Simulation summary

When the Au-In-Sn compound Au$_{2}$In$_{7}$Sn [#1] is calculated with PBEsol, the atomic volume is 24 Å^3/atom.

When LaLu$_{3}$N$_{2}$Se$_{2}$F$_{2}$ [#8] (+0.5% biaxial strain in the (010) plane) is calculated with r²SCAN, the ΔE vs. the undeformed cell is 0.406 meV atom⁻¹ and the mean in-plane stress σ$_{∥}$ (positive = tensile) is 0.680 GPa.

When RhCu2Al2 [P3m1] is calculated with PBEsol (remark: without LO-TO splitting), the highest-frequency Γ mode without LO–TO splitting is 377 1/cm.

We ran PBEsol on the In-Al compound In$_{5}$Al [#12] and found that its ⟨d⟩ from the Al site to its 12 NNs is 3.239 angstrom.

We ran sX-LDA on NaKPdC2 [P3m1] and found that its electron effective mass m* is 0.38 mₑ.

When AuCuCl$_{6}$ (gold copper chloride) [#148] is calculated with PBEsol, the bulk modulus is 26 GPa.

We ran MACE-MPA-0 (machine-learned potential) on HfPt$_{3}$B (hafnium platinum boride) [#221] and found that its lowest optical-branch frequency at the BZ center (negative for an imaginary mode) is -80.33 1/cm.

When RhMn [R-3m] is calculated with PBEsol (remark: not the ground state; doubtful), the computed band-gap energy is 0.0 eV.

When CaPd$_{3}$B (calcium palladium boride) [#99] is calculated with HSE06, the computed band-gap energy is 0.0 eV.

When In$_{3}$SbSe$_{2}$ [#69] is calculated with PBEsol, the electronic density of states near the Fermi level (within about 0.4 eV) is 0.333 states/eV per atom.

We ran HSE06 on Al$_{7}$As$_{2}$Sb$_{5}$ [#160] (+2% uniaxial strain along [11-20]) and found that its computed lowest direct bandgap is 0.980 eV, its ΔE vs. the undeformed cell is 3.071 meV atom⁻¹ and its longitudinal stress in uniaxial tension (+) or compression (−) is 1.778 GPa.

When ordered Cs$_{0.5}$Rb$_{0.5}$LiZnS$_{2}$ [#5] is calculated with LDA, the ΔH$_{mix}$ relative to RbLiZnS$_{2}$ (C2/c) and CsLiZnS$_{2}$ (C2/c) is 3.829 meV atom⁻¹.

We ran AM05 on Sr2Zn2Sb2O [P63/mmc] and found that its atomic volume is 24 Å^3/atom.

When Ta [Im-3m] is calculated with spline MEAM (force field), the atomic volume is 18 Å^3/atom. When it is measured, the volume is 18.06 Å³/atom (diffraction).

When the Y-Ir compound YIr [#194] is calculated with r²SCAN, the calculated density is 10.23 g cm⁻³, the avg. NN distance r$_{NN}$ is 2.775 angstrom and the a-axis length is 4.454 angstrom.

We ran HSE06+D3(BJ) on HfSn$_{2}$Te$_{6}$ (hafnium tin telluride) [#164] (+1% biaxial strain in the (0001) plane) and found that its electronic density of states near the Fermi level (within about 0.2 eV) is 0.151 states/eV per atom, its ΔE vs. the undeformed cell is 1.433 meV atom⁻¹ and its mean in-plane stress σ$_{∥}$ (positive = tensile) is 0.881 GPa.